When Co3N8Sr8 [No. 12] is calculated with r2SCAN, the calculated dE_g^dir/d ln V is 2.80 eV, the logarithmic volume derivative of the magnetic moment is 1.02 and the bulk modulus B is 58.2 GPa.

We ran r2SCAN+rVV10 on Ag2AsPS4 [P1] and found that its calculated dE_g^dir/d ln V is 1.36 eV and its bulk modulus B is 20.6 GPa.

When La2Co2O7 [I-4] is calculated with r2SCAN+U, the calculated dE_g^dir/d ln V is -0.26 eV, the logarithmic volume derivative of the magnetic moment is 0.43 and the bulk modulus B is 130 GPa.

When C12H28N6NiO6 [No. 2] is calculated with r2SCAN+rVV10, the calculated dE_g^dir/d ln V is 1.92 eV and the bulk modulus B is 16.5 GPa.

When IrS4Sb [No. 12] is calculated with r2SCAN+rVV10, the calculated dE_g^dir/d ln V is 1.76 eV and the bulk modulus B is 26.6 GPa.

We ran r2SCAN+U on CuMn5O16P4 [No. 4] and found that its calculated dE_g^dir/d ln V is -0.43 eV, its logarithmic volume derivative of the magnetic moment is 0.04 and its bulk modulus B is 71.5 GPa.

When As2Ge2Se5 [No. 164] is calculated with r2SCAN+rVV10, the calculated dE_g^dir/d ln V is 1.46 eV and the bulk modulus B is 41.1 GPa.

Experimentally, SSn (Pnma) has a bulk modulus of 36.6 GPa (synchrotron powder XRD under pressure). We ran r2SCAN+rVV10 on alpha-SSn and found that its calculated dE_g^dir/d ln V is 2.61 eV and its bulk modulus B is 29.2 GPa.

When layered perovskite La2Li2O10Ti3 is calculated with r2SCAN, the calculated dE_g^dir/d ln V is 0.77 eV and the bulk modulus B is 117 GPa.

When SrAlNbO5 [C2/c] is calculated with r2SCAN, the calculated dE_g^dir/d ln V is -2.60 eV and the bulk modulus B is 119 GPa.

We ran r2SCAN on BLaS3 [No. 12] and found that its calculated dE_g^dir/d ln V is 2.99 eV and its bulk modulus B is 59.4 GPa.

We ran r2SCAN on HfO6Ti2 [No. 12] and found that its calculated dE_g^dir/d ln V is -0.74 eV and its bulk modulus B is 164 GPa.